Simulation summary

## CrB-type CoY
r2SCAN results
V/N: 21 Å3/atom

## BeV2O6 (C2)
HSE06 results
V/N: 15 Å3/atom

## GeS4 (P1), no spin
r2SCAN+rVV10 results
V/N: 25 Å3/atom

## GdLa5O8 (#156)
r2SCAN results
V/N: 18 Å3/atom

## TaZnN2 (#51), without spin polarization
r2SCAN results
V/N: 13 Å3/atom

## Ru2O6S (#13)
r2SCAN+rVV10 results
V/N: 13 Å3/atom

## TeClF3 (#76)
r2SCAN+rVV10 results
V/N: 22 Å3/atom

## Pt2CoMo (#51)
r2SCAN results
V/N: 14 Å3/atom

## Re2W3B4C3 (#160)
r2SCAN results
V/N: 10 Å3/atom

## V2Mo5N8 (P31m)
r2SCAN results
V/N: 10 Å3/atom

## FeCaO2 (#113)
r2SCAN+U results
V/N: 13 Å3/atom
observed: FeCaO2 (P4/mmm): volume = 12.69 Å³/atom (diffraction)

## Ga2Mg2PN5 (#29)
r2SCAN+rVV10 results
V/N: 11 Å3/atom

## Ru2SiO6 (P-421m)
r2SCAN results
V/N: 10 Å3/atom

## InFeBaO4 (#4)
r2SCAN+U results
V/N: 13 Å3/atom

## Mn5Nb2Ti3 (#164)
r2SCAN results
V/N: 15 Å3/atom

## delafossite copper tantalum nitride (#166), without spin polarization
r2SCAN results
V/N: 12 Å3/atom
observed: CuTaN2 (R-3m): volume = 12.38 Å³/atom (293 K, diffraction)

## WHf3N6 (#148)
r2SCAN results
V/N: 12 Å3/atom

## Mg5CBi2 (I-4m2)
r2SCAN+rVV10 results
V/N: 22 Å3/atom

## TiGaN (#63)
r2SCAN results
V/N: 13 Å3/atom

## InAuTe2 (#135)
r2SCAN+rVV10 results
V/N: 30 Å3/atom

## MnW8Ti (#166)
r2SCAN results
V/N: 16 Å3/atom

## RhGa2CuS5 (#6)
r2SCAN+rVV10 results
V/N: 19 Å3/atom

## WBaF8 (#135)
r2SCAN results
V/N: 13 Å3/atom

## Co2Sr3O5Cl2 (#44)
r2SCAN+U+rVV10 results
V/N: 15 Å3/atom
observed: Co2Sr3O5Cl2 (I4/mmm): volume = 15.33 Å³/atom (diffraction)

## W2ZnBaTe6 (#2)
r2SCAN results
V/N: 32 Å3/atom

## 2H-NbLiS2
r2SCANh results
V/N: 16 Å3/atom
observed: volume = 15.49 Å³/atom (diffraction)

## WCrF7 (#4)
r2SCAN+U+rVV10 results
V/N: 13 Å3/atom

## Mg2OCN2 (#164)
r2SCAN+rVV10 results
V/N: 10 Å3/atom

## Fe5ZrGe (#129)
r2SCAN results
V/N: 14 Å3/atom

## MnNi2Bi (P-3m1)
r2SCAN+rVV10 results
V/N: 16 Å3/atom

## In2C (P-3)
r2SCAN results
V/N: 22 Å3/atom

## TaB6 (P3m1), no spin
r2SCAN results
V/N: 9 Å3/atom